DFT results

Compound & Symmetry & Theory & Remark & Result & observed \\
\hline
rhombohedral Br3 Cr1 & #148 & B3LYP & it relaxed far from the starting structure & spin moment of Cr 2.92 μB & ordered moment = 2.83 μB (rhombohedral BiI3 type, for Cr, polarized neutron diffraction) \\
hexagonal Rh3 Th7 & #186 & MACE-MPA-0 (a learned potential that was trained on PBE), at its own relaxed structure and not DFT's & - & volume 27.2 Å³ per atom & volume = 27.40 Å³/atom (diffraction) \\
wurtz-stannite AgCd$_2$GaS$_4$ & - & B3LYP & - & calculated least direct gap 2.32 eV & optical gap = 2.15 eV (orthorhombic, 300 K) \\
green phase BaSm$_2$CuO$_5$ & - & DFT-LDA & - & volume 13.7 Å³ per atom & volume = 14.42 Å³/atom (diffraction) \\